{"formula": "B2NP", "sg": "P3m1, trigonal", "xc": "PBEsol", "lowest optical phonon at the zone centre (negative if imaginary) [cm⁻¹]": 266.6}
{"formula": "V3Ti3GeSi2", "sg": "P-62m, hexagonal", "xc": "MACE-MPA-0 (machine-learned potential)", "lowest optical phonon at the zone centre (negative if imaginary) [cm⁻¹]": 128.1}
{"formula": "Al2Cu2SrO6", "sg": "I4/mcm, tetragonal", "xc": "MACE-MPA-0 (machine-learned potential)", "volume [Å³/atom]": 14}
{"formula": "FeRuBi2O6", "sg": "Pmm2, orthorhombic", "case": "-0.5% isotropic strain within the (100) plane", "xc": "rev-vdW-DF2", "remark": "doubtful", "volume [Å³/atom]": 13}
{"formula": "SnSiGe2", "sg": "R3m", "case": "-3% biaxial strain in the (0001) plane, other dimensions held", "xc": "PBE", "density of states within about 0.2 eV of the Fermi level [states/eV per atom]": 0.085, "energy relative to the unstrained cell [meV/atom]": 21.98, "mean in-plane stress, positive in tension [GPa]": -4.712}
{"formula": "VW2CN2", "sg": "Cm", "case": "-1.5% biaxial strain in the (010) plane", "xc": "PBEsol", "density of states within about 0.2 eV of the Fermi level [states/eV per atom]": 0.323, "energy relative to the unstrained cell [meV/atom]": 13.22, "mean in-plane stress, positive in tension [GPa]": -14.41}
{"formula": "Ge3Sb2Se3Te3", "sg": "C2/m, monoclinic", "case": "+2.4% isotropic strain within the (001) plane", "xc": "PBEsol", "longest distance from Te to its first shell of neighbours [Å]": 3.046, "strain normal to the (001) plane [%]": -1.637}
{"formula": "MnP-type FeAs", "case": "-2.4% isotropic strain within the (010) plane", "observed": "FeAs (MnP-type orthorhombic, Pnma): a = 5.443, b = 3.374, c = 6.028 Å (Pnma setting, Guinier X-ray powder diffraction, on the paper's own axes); unstrained FeAs (Pnma): density = 7.85 g/cm³ (300 K)", "xc": "PBE", "lattice constant a [Å]": 5.337, "lattice constant b [Å]": 3.356, "lattice constant c [Å]": 5.900, "density [g/cm³]": 8.221, "mean distance to the nearest neighbour [Å]": 2.308, "shortest distance from Fe to its first shell of neighbours [Å]": 2.308}
{"formula": "ordered In0.5AlGa0.5O3", "sg": "R3, rhombohedral", "case": "+3% isotropic strain within the (0001) plane", "xc": "BLYP+D3(BJ)", "remark": "doubtful", "hole mass (harmonic mean over directions) [m_e]": 2.009}
{"formula": "cubic perovskite BaMoO3", "sg": "Pm-3m", "xc": "WC", "calculated band gap [eV]": 0.0}
{"formula": "ZrCl", "case": "sheet, +0.8% biaxial strain in its plane", "xc": "PBEsol", "remark": "doubtful", "density of states within about 0.2 eV of the Fermi level [states/eV per atom]": 0.236}
{"formula": "CoAgGa", "sg": "P3m1", "case": "no spin", "xc": "rSCAN", "volume [Å³/atom]": 14}
{"formula": "V2ScYO6", "sg": "P-3m1, trigonal", "case": "NM calculation", "xc": "PBE", "lattice constant a [Å]": 3.350, "lattice constant c [Å]": 12.20, "density [g/cm³]": 4.646, "mean distance to the nearest neighbour [Å]": 2.013}
{"formula": "rhombohedral BiFeO3", "sg": "R3c", "case": "-2% uniaxial strain along [1-100]", "observed": "unstrained BiFeO3 (R3c): density = 8.4 g/cm³; unstrained BiFeO3 (R3c): a = 5.575, c = 13.865 Å (polycrystal, 300 K, time-of-flight neutron diffraction)", "xc": "PBEsol", "lattice constant a [Å]": 5.480, "lattice constant c [Å]": 13.69, "density [g/cm³]": 8.615, "mean distance to the nearest neighbour [Å]": 2.003, "shortest distance from Bi to its first shell of neighbours [Å]": 2.290, "longest distance from Bi to its first shell of neighbours [Å]": 2.471}
{"formula": "V2AlO4", "sg": "Imma", "xc": "r2SCAN", "density of states within about 0.4 eV of the Fermi level [states/eV per atom]": 0.246, "spin polarisation near the Fermi level [%]": 99.90, "largest spin moment on one atom [μB]": 2.316}
{"formula": "Al6Pt3Co", "sg": "P3m1, trigonal", "case": "+0.8% isotropic strain within the (0001) plane", "xc": "SevenNet-0 (machine-learned potential)", "volume [Å³/atom]": 16}